DFT results

Q: What does SevenNet-l3i5 (machine-learned potential) give for SrCaHfPbO6 (space group F-43m, No. 216)?
A: The formation enthalpy is -2.43 eV per atom.

Task: estimate the PBEsol result for Al4PNS3 (space group P-6m2, No. 187).
Answer: formation enthalpy -0.42 eV per atom

Task: estimate the PBEsol result for TiTaNbC3 (space group P3m1, No. 156).
Answer: formation enthalpy -0.77 eV per atom

Task: estimate the PBEsol result for Pb3Zn3STe5 (space group P3m1, No. 156).
Answer: formation enthalpy -0.26 eV per atom

Task: estimate the rev-vdW-DF2 result for Ga4SeS3 (space group P-3m1) (P-3m1 order with 17% unlike pairs) (remark: doubtful: it includes the strain energy of another functional's geometry).
Answer: formation enthalpy -0.73 eV per atom

Task: estimate the r2SCAN result for TiTaGe2 (space group R-3m, No. 166) (remark: doubtful: it includes the strain energy of another functional's geometry).
Answer: formation enthalpy -0.25 eV per atom

Q: What does MACE-MPA-0 (machine-learned potential) give for AlSc3O6 (space group Cm, No. 8)?
A: The formation enthalpy is -3.45 eV per atom.

Task: estimate the r2SCAN result for epsilon-Ti2N (space group P42/mnm).
Answer: formation enthalpy -1.48 eV per atom
In experiments on Ti2N (P42/mnm), the formation enthalpy is -397.4 kJ/mol, or -1.373 eV/atom (handbook value quoted as experimental).

Q: What does r2SCAN give for Sc4In3N7 (space group C2/m, No. 12)?
A: The formation enthalpy is -1.20 eV per atom.

Q: What does LAK give for Pd8Ge3Si (space group Pmm2) (remark: doubtful: it includes the strain energy of another functional's geometry)?
A: The formation enthalpy is -0.29 eV per atom.

Task: estimate the r2SCAN result for SnMoS4 (space group P3m1, No. 156) (remark: doubtful: it includes the strain energy of another functional's geometry).
Answer: formation enthalpy -0.52 eV per atom

Task: estimate the PBEsol result for BaCd4La (space group F-43m, No. 216).
Answer: formation enthalpy -0.30 eV per atom

Q: What does PBE give for rhombohedral potassium metaniobate (started as Cc)?
A: The formation enthalpy is -2.56 eV per atom.
When KNbO3 (orthorhombic perovskite, Amm2) is measured, the formation enthalpy is -1336 kJ/mol, or -2.769 eV/atom (powder, 298 K, oxide melt solution calorimetry with thermochemical cycle).

Q: What does PBE give for ScBiRu2O6 (space group P4/mmm, No. 123) (remark: doubtful: it includes the strain energy of another functional's geometry)?
A: The formation enthalpy is -1.06 eV per atom.

Task: estimate the PBE result for Cr2PCl (space group P4mm, No. 99) (remark: doubtful: it includes the strain energy of another functional's geometry).
Answer: formation enthalpy -0.03 eV per atom

Task: estimate the PBEsol result for TlAlP2 (space group R3m).
Answer: formation enthalpy -0.14 eV per atom

Task: estimate the PBE+D3(BJ) result for Cd2Ge2P3Cl3 (space group C2/m, No. 12).
Answer: formation enthalpy -0.30 eV per atom

Task: estimate the PBE result for Sn2GeSi5 (space group R3m, No. 160).
Answer: formation enthalpy 0.16 eV per atom

Q: What does vdW-DF-cx give for HfNbCN (space group R3m) (remark: doubtful: it includes the strain energy of another functional's geometry)?
A: The formation enthalpy is -1.39 eV per atom.

Task: estimate the LAK result for Pb3SSeTe (space group Imm2) (remark: doubtful: it includes the strain energy of another functional's geometry).
Answer: formation enthalpy -0.60 eV per atom

Q: What does LDA give for Sc4ZnPb (space group P-6m2, No. 187) (remark: doubtful: it includes the strain energy of another functional's geometry)?
A: The formation enthalpy is -0.33 eV per atom.

Task: estimate the AM05 result for SnSi3O8 (space group P3m1, No. 156).
Answer: formation enthalpy -2.21 eV per atom

Task: estimate the PBEsol result for PbCdSSe (space group Pmm2, No. 25).
Answer: formation enthalpy -0.40 eV per atom

Task: estimate the PET-MAD-S 1.6+D3(BJ) (machine-learned potential) result for In2Al2P3Sb (space group Amm2, No. 38) (Imm2 order).
Answer: formation enthalpy -0.38 eV per atom

Task: estimate the PBE+U result for MgMnW2O8 (space group C2/m, No. 12).
Answer: formation enthalpy -2.31 eV per atom

Task: estimate the r2SCAN+D3(BJ) result for HfPtSSe3 (space group P3m1, No. 156).
Answer: formation enthalpy -1.08 eV per atom

Task: estimate the r2SCAN+D3(BJ) result for antifluorite dimagnesium silicide.
Answer: formation enthalpy -0.20 eV per atom
When Mg2Si (Fm-3m) is measured, the formation enthalpy is -63.59 kJ/mol, or -0.2197 eV/atom (cubic).

Q: What does rev-vdW-DF2 give for NiP2GeSe6 (space group C2, No. 5)?
A: The formation enthalpy is -0.11 eV per atom.

Q: What does MS2 give for Al8As7P (space group Pmm2, No. 25) (remark: doubtful: it includes the strain energy of another functional's geometry)?
A: The formation enthalpy is -0.61 eV per atom.

Q: What does PBEsol give for zinc-blende SrO (space group F-43m)?
A: The formation enthalpy is -2.65 eV per atom.
In experiments on SrO (Fm-3m), the formation enthalpy is -592 kJ/mol (298 K, Kubaschewski thermochemical tables).

Q: What does PBEsol give for Hf2TiO6 (space group P-3m1, No. 164)?
A: The formation enthalpy is -3.27 eV per atom.

Task: estimate the r2SCAN result for Na2TiWO6 (space group P4/mmm, No. 123).
Answer: formation enthalpy -2.59 eV per atom